Simulation summary

Ti7AlO12 in #1 by SevenNet-0 (machine-learned potential) → modulus of rigidity (Hill average) 56.51 GPa, Young's modulus (Voigt–Reuss–Hill average) 153.7 GPa, highest Γ-point phonon frequency of the simulation cell 575.6 1/cm, mixing energy relative to Al2O3 and Ti2O3 in the Pbcn structure 21.73 meV atom⁻¹, VRH Poisson's ratio 0.360, longitudinal acoustic velocity (polycrystalline average) 7.544 km/s
La6CSb2 in #225 by MACE-MPA-0 (machine-learned potential) → modulus of rigidity (Hill average) 14.31 GPa, Young's modulus (Voigt–Reuss–Hill average) 38.53 GPa, C11 50.99 GPa, C12 37.08 GPa, C44 23.11 GPa, VRH Poisson's ratio 0.346
AgZnVO4 in I-4 by DFT (PBEsol) → modulus of rigidity (Hill average) 15.49 GPa, Young's modulus (Voigt–Reuss–Hill average) 42.99 GPa, C11 80.20 GPa, C12 47.94 GPa, C13 59.83 GPa
Ni3GeSi2 in #11 by SevenNet-0 (machine-learned potential) → modulus of rigidity (Hill average) 30.51 GPa, Young's modulus (Voigt–Reuss–Hill average) 86.30 GPa, VRH Poisson's ratio 0.414, longitudinal acoustic velocity (polycrystalline average) 5.512 km/s, polycrystalline transverse sound velocity 2.107 km/s, θD from the mean sound velocity 308.4 K
ordered Al2Se1.5S1.5 in #8 by rVV10 → modulus of rigidity (Hill average) 19.79 GPa, Young's modulus (Voigt–Reuss–Hill average) 51.01 GPa, highest Γ-point phonon frequency of the simulation cell 460.4 1/cm, mixing energy relative to Al2S3 and Al2Se3 in the Cmc21 structure 15.05 meV atom⁻¹, VRH Poisson's ratio 0.288
ZrPd2Cu in Pmmn by EAM (force field) → modulus of rigidity (Hill average) 21.47 GPa, Young's modulus (Voigt–Reuss–Hill average) 61.59 GPa, VRH Poisson's ratio 0.435, longitudinal acoustic velocity (polycrystalline average) 4.423 km/s, polycrystalline transverse sound velocity 1.504 km/s, θD from the mean sound velocity 201.8 K
Pd3In in #221 by PET-OMAD-S (machine-learned potential) → modulus of rigidity (Hill average) 42.73 GPa, Young's modulus (Voigt–Reuss–Hill average) 117.5 GPa, C11 183.4 GPa, C12 143.3 GPa, C44 70.48 GPa, VRH Poisson's ratio 0.375
Sr4AsPClBr in P2/m by PET-OMAD-S (machine-learned potential) → modulus of rigidity (Hill average) 18.97 GPa, Young's modulus (Voigt–Reuss–Hill average) 47.00 GPa, highest Γ-point phonon frequency of the simulation cell 237.5 1/cm, mixing energy relative to Sr4P2ClBr and Sr4As2ClBr in the P2/m structure -0.609 meV atom⁻¹, VRH Poisson's ratio 0.239, longitudinal acoustic velocity (polycrystalline average) 3.766 km/s
KTaO3 in Pm-3m by SevenNet-l3i5 (machine-learned potential) → modulus of rigidity (Hill average) 113.7 GPa, Young's modulus (Voigt–Reuss–Hill average) 283.1 GPa, C11 409.2 GPa, C12 73.03 GPa, C44 87.06 GPa, VRH Poisson's ratio 0.245; vs experiment: shear modulus = 124 GPa, Young's modulus = 316 GPa, C11 = 393.6 GPa, C12 = 103 GPa (cubic, single crystal, 298 K), C44 = 99 GPa (cubic perovskite, single crystal, Brillouin scattering), Poisson's ratio = 0.27
ordered CdTe0.5S0.25Se0.25 in #8 by PET-OMat-S (machine-learned potential) → modulus of rigidity (Hill average) 14.38 GPa, Young's modulus (Voigt–Reuss–Hill average) 38.54 GPa, highest Γ-point phonon frequency of the simulation cell 227.6 1/cm, mixing energy relative to Cd4S3Se and Cd4Te3Se in the Cm structure 17.34 meV atom⁻¹, VRH Poisson's ratio 0.341, longitudinal acoustic velocity (polycrystalline average) 3.351 km/s
Sr4SnO6 in #167 by MACE-MPA-0 (machine-learned potential) → modulus of rigidity (Hill average) 46.37 GPa, Young's modulus (Voigt–Reuss–Hill average) 118.5 GPa, C11 137.8 GPa, C12 60.91 GPa, C13 49.66 GPa, C33 215.2 GPa
Mo2PtPd6 in C2/m by PET-OMat-S (machine-learned potential) → modulus of rigidity (Hill average) 80.73 GPa, Young's modulus (Voigt–Reuss–Hill average) 212.8 GPa, VRH Poisson's ratio 0.318, longitudinal acoustic velocity (polycrystalline average) 4.936 km/s, polycrystalline transverse sound velocity 2.551 km/s, θD from the mean sound velocity 342.9 K
WMo2Ge4Si2 in Fmm2 by MACE-MPA-0 (machine-learned potential) → modulus of rigidity (Hill average) 144.5 GPa, Young's modulus (Voigt–Reuss–Hill average) 342.1 GPa, VRH Poisson's ratio 0.184, longitudinal acoustic velocity (polycrystalline average) 6.453 km/s, polycrystalline transverse sound velocity 4.017 km/s, θD from the mean sound velocity 535.8 K
La3Cu in P4/mmm by SevenNet-l3i5 (machine-learned potential) (remark: doubtful: it relaxed to a cell whose proportions differ from the given one's by over 8%) → modulus of rigidity (Hill average) 8.49 GPa, Young's modulus (Voigt–Reuss–Hill average) 23.56 GPa, C11 54.58 GPa, C12 23.18 GPa, C13 27.54 GPa, C33 49.17 GPa
RuIr5Ga4 in #123 by SevenNet-l3i5 (machine-learned potential) → modulus of rigidity (Hill average) 50.64 GPa, Young's modulus (Voigt–Reuss–Hill average) 142.4 GPa, C11 341.3 GPa, C12 205.2 GPa, C13 224.9 GPa, C33 296.5 GPa
magnesium orthogermanate (Mg2GeO4) in #74 by DFT (PBEsol) → modulus of rigidity (Hill average) 75.96 GPa, Young's modulus (Voigt–Reuss–Hill average) 195.7 GPa, VRH Poisson's ratio 0.288; vs experiment: Mg2GeO4 (spinel, Fd-3m): shear modulus = 110 GPa (single crystal, 298 K)
IrGaAl4 in #141 by PET-OMAD-S (machine-learned potential) → modulus of rigidity (Hill average) 45.10 GPa, Young's modulus (Voigt–Reuss–Hill average) 116.2 GPa, C11 130.5 GPa, C12 69.05 GPa, C13 70.08 GPa, C33 146.0 GPa
rubidium aluminate (RbAlO2) in #122 by SevenNet-l3i5 (machine-learned potential) → modulus of rigidity (Hill average) 28.25 GPa, Young's modulus (Voigt–Reuss–Hill average) 74.75 GPa, C11 146.8 GPa, C12 17.84 GPa, C13 54.89 GPa, C33 88.38 GPa
LiCd2GaSeS3 in #8 by MACE-MPA-0 (machine-learned potential) → modulus of rigidity (Hill average) 17.39 GPa, Young's modulus (Voigt–Reuss–Hill average) 45.84 GPa, highest Γ-point phonon frequency of the simulation cell 323.1 1/cm, mixing energy relative to LiCd2GaS4 and LiCd2GaSe4 in the I-42m structure 3.865 meV atom⁻¹, VRH Poisson's ratio 0.318, longitudinal acoustic velocity (polycrystalline average) 3.999 km/s
ordered Mg0.5Hg0.5S in #33 by PET-OMat-S (machine-learned potential) → modulus of rigidity (Hill average) 17.63 GPa, Young's modulus (Voigt–Reuss–Hill average) 47.58 GPa, VRH Poisson's ratio 0.349, longitudinal acoustic velocity (polycrystalline average) 3.977 km/s, polycrystalline transverse sound velocity 1.914 km/s, θD from the mean sound velocity 219.3 K
FeCo3Ni2 in #156 by EAM (force field) → modulus of rigidity (Hill average) 60.97 GPa, Young's modulus (Voigt–Reuss–Hill average) 163.2 GPa, C11 287.9 GPa, C12 123.3 GPa, C13 94.82 GPa, C33 310.3 GPa
BaSrTiSnO6 in #216 by SevenNet-l3i5 (machine-learned potential) → modulus of rigidity (Hill average) 89.84 GPa, Young's modulus (Voigt–Reuss–Hill average) 225.2 GPa, highest Γ-point phonon frequency of the simulation cell 767.9 1/cm, VRH Poisson's ratio 0.253, longitudinal acoustic velocity (polycrystalline average) 6.731 km/s, polycrystalline transverse sound velocity 3.869 km/s
Zr4SnPN2 in #187 by SevenNet-0 (machine-learned potential) → modulus of rigidity (Hill average) 55.24 GPa, Young's modulus (Voigt–Reuss–Hill average) 147.8 GPa, C11 205.7 GPa, C12 105.0 GPa, C13 129.7 GPa, C33 237.1 GPa
MgCdHf2Pt3 in Pm by PET-MAD-S 1.6 (machine-learned potential) → modulus of rigidity (Hill average) 42.44 GPa, Young's modulus (Voigt–Reuss–Hill average) 114.9 GPa, highest Γ-point phonon frequency of the simulation cell 316.6 1/cm, mixing energy relative to Mg2Hf2Pt3 and Cd2Hf2Pt3 in the R3m structure -7.327 meV atom⁻¹, VRH Poisson's ratio 0.353, longitudinal acoustic velocity (polycrystalline average) 3.705 km/s